Computed values

Formula; Symmetry; Functional; Cell volume per atom [Å³ per atom]; observed
Cs2ZnSiTe4; C2, monoclinic; r²SCAN; 41.2; -
NaCo5O6; P1; r2SCAN+U; 12.3; -
HgO (mercuric oxide); P6_3/mmc, hexagonal; r2SCAN+rVV10; 13.9; HgO (Imm2): volume 16.13 Å³/atom (diffraction)
brownmillerite-type Sr2MnGaO5; -; r2SCAN+rVV10; 13.2; volume 13.39 Å³/atom (diffraction)